Computed values

formula & space group & system & functional & compression modulus [GPa] & experiment \\
\hline
tetragonal LiAgB2O4 & I-4, no. 82 & - & r²SCAN+rVV10 & 190 & - \\
trigonal BaSb2O6 & P-31m, no. 162 & - & r²SCAN+rVV10 & 100 & - \\
famatinite Cu3SbS4 & - & - & DFT (PBE) & 69 & - \\
cubic Tl2ThUO6 & Fm-3m, no. 225 & - & r²SCAN+U & 133 & - \\
CoAl2O4 spinel & - & - & r²SCAN+U & 211 & - \\
cubic Pd3CuSn8 & Pm-3m, no. 221 & - & r2SCAN meta-GGA & 85 & - \\
orthorhombic UO2 & Cmce, no. 64 & - & r²SCAN+U & 198 & UO2 (fluorite, Fm-3m): bulk modulus = 207 GPa (high-pressure X-ray diffraction) \\
YbHBr & P4/nmm & - & r2SCAN meta-GGA & 23 & - \\
L12 La3In & Pm-3m & - & r2SCAN meta-GGA & 36 & - \\
tetragonal Sm2MgSi2 & P4/mbm, no. 127 & - & DFT (PBE) & 74 & - \\
cubic Tl3TaS4 & I-43m, no. 217 & - & r²SCAN+rVV10 & 28 & - \\
LiCuAl2 & Fm-3m & - & DFT (PBE) & 79 & - \\
rutile MgF2 & - & - & DFT (PBE) & 91 & bulk modulus = 101.6 GPa (rutile, isothermal, converted from adiabatic, ultrasonic) \\
Pb3SnTe4 & P4/mmm & - & r2SCAN meta-GGA & 42 & - \\
tetragonal CeRhTl5 & P4/mmm, no. 123 & - & r2SCAN meta-GGA & 62 & - \\
cubic CsNa2Sb & Fm-3m, no. 225 & - & r²SCAN+rVV10 & 20 & - \\
orthorhombic Tl2Cu2HfTe4 & C222, no. 21 & - & r²SCAN+rVV10 & 33 & - \\
hexagonal TaVBe4 & P-6m2, no. 187 & - & r2SCAN meta-GGA & 163 & - \\
Cs3AuPbGe3 & Pmm2 & - & r²SCAN+rVV10 & 19 & - \\
Cr3GeC & Cmcm & no spin & r2SCAN meta-GGA & 225 & - \\
AgIn3Bi & P4/nmm & - & r2SCAN meta-GGA & 37 & - \\
Os2B3 & P63/mmc & - & r2SCAN meta-GGA & 356 & bulk modulus = 396 GPa (equation of state) \\
perovskite BiRhO3 & - & - & r²SCAN+rVV10 & 200 & - \\
KScF4 & Cmcm & - & r2SCAN meta-GGA & 43 & - \\